Computed values

In the lab, C2H13NO12Se2U (P-1) shows a volume of 10.96 Å³/atom (293 K, diffraction). C2H13NO12Se2U in P-1 was studied in r²SCAN+rVV10, where its volume equals 10.2 Å3/atom. Within r²SCAN+U, NiFeCrO4 spinel in P4_122 is found to have a volume of 10.2 Å3/atom. TaOIBrCl in C2/m was studied in r²SCAN+rVV10, where its volume equals 26.6 Å3/atom. Within r²SCAN, Fr2RuF6 in P-3m1 is found to have a volume of 19.8 Å3/atom. Within r²SCAN+rVV10, C19H13BrOS in P-1 is found to have a volume of 10.2 Å3/atom. MnPd7 in Cmmm was studied in r²SCAN, where its volume equals 14.9 Å3/atom. Nb2Cr3Ru in P6_3/mmc was studied in r²SCAN, where its volume equals 14.5 Å3/atom. Within r²SCAN, BaSb2B2O7 in R32 is found to have a volume of 13.8 Å3/atom. AuGeSe in Pca2_1 was studied in r²SCAN, where its volume equals 21.1 Å3/atom. CsAg2MnCl6 in P-1 was studied in r²SCAN+U+rVV10, where its volume equals 30.3 Å3/atom. Within r²SCAN, Mg8PtAu2 in C2/m is found to have a volume of 19.2 Å3/atom. Within r²SCAN, Nb2Mn4Zn3C3 in C2/c is found to have a volume of 12.0 Å3/atom. BaRh2SnP in I4mm was studied in r²SCAN, where its volume equals 22.7 Å3/atom. Within r²SCAN, ScIr4ZnGa2 in P4/mmm is found to have a volume of 14.3 Å3/atom. KPdTl in P21/m was studied in r²SCAN, where its volume equals 29.5 Å3/atom. BaSeS3 in Pnma was studied in r²SCAN+rVV10, where its volume equals 26.4 Å3/atom.